When Mn2Ni4CdSi [R-3m, #166] is calculated with SevenNet-l3i5 (machine-learned potential) (remark: without LO-TO splitting), the maximum zone-center phonon frequency (no LO-TO splitting) is 344 cm-1.
We ran PBE on TiGa3N4 [Pm-3m, #221] (remark: without LO-TO splitting) and found that its maximum zone-center phonon frequency (no LO-TO splitting) is 532 cm-1.
When 4H-zinc monosulfide is calculated with PBEsol (remark: without LO-TO splitting), the maximum zone-center phonon frequency (no LO-TO splitting) is 338 cm-1. In experiments on ZnS (F-43m), the highest zone-centre phonon is 278 cm⁻¹ (at 16 K, by Raman scattering).
We ran MACE-MPA-0 (machine-learned potential) on Ru2PtCoSi4 [Pm] (remark: without LO-TO splitting) and found that its maximum zone-center phonon frequency (no LO-TO splitting) is 411 cm-1.
We ran PBEsol on TiMo [Cmmm] (+3.38% shear strain between [100] and [010]) (remark: without LO-TO splitting) and found that its maximum zone-center phonon frequency (no LO-TO splitting) is 236 cm-1.
When In4PAs2Sb [Pmm2, #25] is calculated with PBEsol (remark: without LO-TO splitting), the maximum zone-center phonon frequency (no LO-TO splitting) is 286 cm-1.
When SrCaSn2O6 [Imm2, #44] is calculated with LDA (remark: without LO-TO splitting), the maximum zone-center phonon frequency (no LO-TO splitting) is 748 cm-1.
When zinc-blende gallium mononitride [F-43m, #216] (under an applied pressure of 4.5 GPa) is calculated with PBE (remark: without LO-TO splitting), the maximum zone-center phonon frequency (no LO-TO splitting) is 537 cm-1. Experimentally, GaN (F-43m) at ambient pressure has a highest zone-centre phonon of 552 cm⁻¹.
We ran PBE on aluminium arsenide (shear strain of +1.5% between the [001] and [110] directions) (remark: without LO-TO splitting) and found that its maximum zone-center phonon frequency (no LO-TO splitting) is 348 cm-1. Measurements on unstrained AlAs (zinc blende, F-43m) find a highest zone-centre phonon of 363 cm⁻¹ (Raman).
When MnPt5Ni6 [P4/mmm, #123] is calculated with PET-OMat-S (machine-learned potential) (remark: without LO-TO splitting), the maximum zone-center phonon frequency (no LO-TO splitting) is 254 cm-1.
When Nb3CP2 [P-3m1, #164] is calculated with MACE-MPA-0 (machine-learned potential) (remark: without LO-TO splitting), the maximum zone-center phonon frequency (no LO-TO splitting) is 489 cm-1.
We ran PBE on zirconium(III) nitride [P63/mmc, #194] (uniaxial [1-100] strain of -2%) (remark: without LO-TO splitting) and found that its maximum zone-center phonon frequency (no LO-TO splitting) is 619 cm-1.